Computed values

| Compound | Symmetry | Case | experiment | Functional | Remark | Result |
|---|---|---|---|---|---|---|
| gas-phase dissociation SnMe2Br → SnMeBr + CH3 | - | - | - | B2GP-PLYP-D3(BJ)//ωB97X-D3(BJ) | not checked against measurements | bond dissociation energy at 0 K 1.28 eV |
| a-GaZnO (Ga:Zn = 1:1) | - | O atom (bonded to 1 Ga and 2 Zn; 3.58 Å from the defect) at an O vacancy (charge +2; the missing O was bonded to 2 Ga and 1 Zn; nearest metals Ga at 1.9 Å, Ga at 2.0 Å, Zn at 2.2 Å, Zn at 3.1 Å and Ga at 3.2 Å) | - | r2SCAN | not checked against measurements; a learned potential made the glass; without the cell's charged background, about 0.2 eV higher per unit of positive charge; with the core hole its sign may differ | initial-state O 1s binding-energy shift (relative to its element's mean in the defect-free film) -0.35 eV; initial-state O 1s binding-energy shift (relative to the same atom without the defect) -0.02 eV |
| gaseous GaH2Ph⁺ | - | doublet, cation of: dihydrido(phenyl)gallium | - | ωB97X-D3(BJ) | - | Ga-H distance (center to ligand) 1.545 Å; Ga-C distance (center to ligand) 2.072 Å; C-Ga-H angle 112 degrees; H-Ga-H angle 137 degrees |
| CH3CH2I* → CH2CH2I* + H* on Ru(0001) precovered with 5.9 CH3/nm² | - | in-plane cell area 1.02 nm² | - | r2SCAN+rVV10//rev-vdW-DF2 | the same calculation in rev-vdW-DF2 missed its lab check on clean surfaces' barriers; any barrier to entering the layer is left out; the saddle is mainly another motion than the bond's breaking; further bonds break past the saddle; the top lies below the separated reactants or products | energy of the transition state relative to the gas-phase reactant -0.84 eV |
| amorphous Si3N4 with NH2 and NH surface densities of 4.3 and 4.3 nm⁻², respectively | - | O atom (in C6MoO6; bonded to C; 5.1 Å above the adsorbate-free surface's top heavy atom) of reacted Mo(CO)6 (turned into C6H2MoNO6 (with NH2 from the slab, on Si)), adsorbed at a surface density of 0.86 × 10¹⁴ per cm² | - | r2SCAN+rVV10 | one small patch, and a learned potential made the glass; the surface is metastable, as it has a lower form; other products may be lower | bond length O-C 1.15 Å |
| Cu at the Ru(0001)/TiN(001) coincidence interface | - | solute occupying the most open Ru site, one per 1.01 nm², surface cells matched 16:11, rotated by 4.3°, TiN strained 3.1% and -0.2% | - | r2SCAN | not checked against measurements; an idealized interface, with no sites tried inside the TiN | segregation energy from a substitutional site in bulk Ru (negative if bound) -0.24 eV |
| dimer-reconstructed Si(100)-(2×1) surface with each dimer atom capped by one F | - | etch step (*Ge)SiF3 + F2(g) → *GeF + SiF4(g) (F2 breaking the last Si-Ge back bond; once the site has reacted with 2 F2; Ge in place of three of the site's Si neighbours), surface area of 1.18 nm² per cell | - | r2SCAN+rVV10 | - | length of the new Ge-F bond in the product 1.79 Å |
| an isolated pair of neutral Kr and Sb atoms | - | lowest electronic state found, relative to the separate atoms | - | scalar-relativistic r2SCAN | not checked against measurements | interaction energy (0.7 Å apart) 930.1 eV; interaction energy (0.8 Å apart) 567.6 eV; interaction energy (0.9 Å apart) 353.0 eV; interaction energy (1 Å apart) 228.0 eV; interaction energy (1.1 Å apart) 152.6 eV; interaction energy (1.2 Å apart) 104.7 eV |
| atomic H adsorbed on α-cristobalite SiO2(101) with 4.9 Cl per nm² | - | coverage 0.61 per nm² | - | r2SCAN+rVV10 | - | deformation energy of the surface 0.00 eV; interaction energy of the deformed adsorbate and surface -0.07 eV; nonlocal dispersion term of the adsorption energy -0.03 eV; zero-point energy change on adsorption 0.03 eV; highest harmonic wavenumber of the adsorbate 186 cm-1 |
| amorphous In-Ga-Zn oxide (In:Ga:Zn = 3:1:2) | - | O atom (bonded to 2 In and 1 Ga; 3.43 Å from the defect) at an O vacancy (charge +2; the missing O was bonded to 1 In, 2 Ga and 1 Zn; nearest metals Zn at 2.0 Å, In at 2.1 Å, Ga at 2.2 Å, Ga at 2.3 Å and In at 3.7 Å) | - | r2SCAN | not checked against measurements; a learned potential made the glass; includes a lasting rearrangement of the glass; without the cell's charged background, about 0.2 eV higher per unit of positive charge; with the core hole its sign may differ | initial-state O 1s binding-energy shift (relative to its element's mean in the defect-free film) -0.08 eV; initial-state O 1s binding-energy shift (relative to the same atom without the defect) 0.33 eV |
| O vacancy with 2 N in place of 2 O beside it near the interface of amorphous HfO2 on amorphous In2O3 | - | in the amorphous In2O3, 2.4 Å away from interface 1 | - | HISS | one site in one model; the glass itself may hold the carrier; a nearby site is lower; a lower state of another sort isn't counted; includes a wider rearrangement of the stack; the same calculation in HSE06 missed its lab check | transition level above valence band of amorphous In2O3 (+2/0) 2.13 eV |
| pristine RuAl(110) | - | surface Ru atom (bonded to H, 6 Al and 4 Ru, and to S of the adsorbate; 0.2 Å above the adsorbate-free surface's top heavy atom) beside reacted MeSH (split into CH3S (on Ru) and H (on Ru)), adsorbed at a surface density of 1.00 × 10¹⁴ per cm² | - | r2SCAN on r2SCAN+rVV10 geometries | other products may be lower | Bader charge of Ru (ground state) -1.27 e; Bader charge of Ru (with the core hole, counting its charge) -1.21 e |
| InGaZnO4 in the amorphous phase | - | H atom (neighbours Zn at 1.79 Å (which has 4 O), In at 1.97 Å (4 O); nearest O at 2.63 and 2.71 Å) at interstitial H (charge -1; as H on metal; nearest metals Zn at 1.8 Å, In at 2.0 Å, Ga at 2.8 Å, Ga at 3.1 Å and In at 3.2 Å) | - | HSE06 on r2SCAN geometries | such values missed their lab check, which had only other elements; a learned potential made the glass; usually not the lowest form at this charge | quadrupole coupling C_Q of ²H 0.056 MHz; field-gradient asymmetry η 0.12 |
| 3C-SiC | - | Cr atom occupying a C lattice site, Q = +1 e, N_unpaired = 3, Cr shifted off the lattice site (quasi-interstitial with adjacent vacancy), free-carrier scattering omitted, N_defect = 1 x 10^20 cm^-3, at 300 K within the RTA | - | PBEsol (partly with r2SCAN force constants) + T-matrix and Boltzmann transport | the same calculation in r2SCAN missed its lab check on dopants that give free carriers; the defect's scattering is probably a little low; leaves out scattering by the defect's spin or reorientation; may not be converged in the phonon mesh | phonon frequency (below which 50% of the heat is carried) 2.0 THz; phonon mean free path (below which 50% of the heat is carried) 930 nm |
| monoclinic HfO2 | - | C atom occupying an O lattice site, charge +1, spin 1/2, on the O site with 3 Hf at a mean 2.08 Å, about C1 symmetry, nucleus: O with 3 Hf at 2.04 to 2.10 Å, 2.76 Å from the atom with the most spin | - | HSE06 | - | principal ¹⁷O hyperfine value (smallest in size) -6.88 MHz; principal ¹⁷O hyperfine value (middle in size) -6.96 MHz; principal ¹⁷O hyperfine value (largest in size) -20.1 MHz; core-polarization part of the isotropic ¹⁷O hyperfine coupling 3.40 MHz |
| the aqueous cleavage of the Si-Si bond of SiH2(OH)-Si(SiH3)(GeH3)2 (a cluster model of SiGe) by HF | - | 3 further explicit waters, etchant at 1 mol/L, an alternative to the lowest path found, associative path | - | ωB97M-V/SMD//B3LYP-D4 | this method missed its lab check | Gibbs energy barrier at 25 °C (largest rise from the reactants or any minimum reached first) 70.1 kJ/mol |
| Tl substituting for Pd in amorphous Pd78Cu6Si16 | - | sample mean, one value per site | - | RPBE on r2SCAN geometries | the same calculation in r2SCAN missed its lab check; a learned potential made the glass; only 2 sites gave a value; sites were chosen for an easy hop of the host's atom | activation energy of the vacancy hop relative to Pd's own (barrier difference less binding) -0.31 eV |
| gas-phase reaction e + FeF(CO)2 → Fe(CO)2 + F⁺ + 2e | - | - | - | ωB97M-V//ωB97X-D3(BJ) | not checked against measurements; the double hybrid and the other functionals disagree; a ground state's spin is unsure | thermochemical threshold energy at 0 K 22.53 eV |
| gas-phase reaction SnCl3(OH) → SnCl3 + OH | - | - | - | PBE0-D3(BJ) | not checked against measurements | bond dissociation enthalpy at 298 K 338.8 kJ/mol; reaction entropy at 298 K and 1 bar 138 J/(mol K) |
| homogeneous gas reaction in which VCl4 and Al(CH3)3 swap ligands to yield V(CH3)Cl3 and Al(CH3)2Cl | - | - | - | PW6B95-D3(BJ)//ωB97X-D3(BJ) | not checked against measurements; part of the path wasn't followed, so the barrier may be higher | transition-state enthalpy at 298 K (relative to the separated reactants, doublet path) -23.8 kJ/mol |
| Si(nPr)(OMe)3 adsorbed on bare TiN(100) | - | molecularly adsorbed at 0.56 per nm² | - | vdW-DF2 | - | shortest bond from adsorbate O to surface Ti 2.11 Å |
| HfSn2 | P6222 | - | a = 5.482, c = 7.611 Å (polycrystal, powder X-ray diffraction) | r2SCAN | - | lattice constant a 5.505 Å; lattice constant c 7.639 Å |
| cleavage of hydrogen from surface-bound CH3C(C)CH3, with CH3C(C)CH2 and H both staying adsorbed, on TaSi2(10-12) terminated by silicon | - | - | - | optB88-vdW//rev-vdW-DF2 | the same calculation in rev-vdW-DF2 missed its lab check | activation barrier from the adsorbed reactant 0.83 eV |
| the reaction SiBr* → Br* + Si* on Si-terminated tetragonal WSi2(112) | - | - | - | harmonic transition-state theory on r2SCAN+rVV10//rev-vdW-DF2 | the same calculation in rev-vdW-DF2 missed its lab check on barriers | log10 of the forward rate constant in s⁻¹ (200 °C) 10.0; log10 of the forward rate constant in s⁻¹ (300 °C) 10.4; log10 of the forward rate constant in s⁻¹ (400 °C) 10.7; log10 of the backward rate constant in s⁻¹ (300 °C, per site at unit coverages) 5.1 |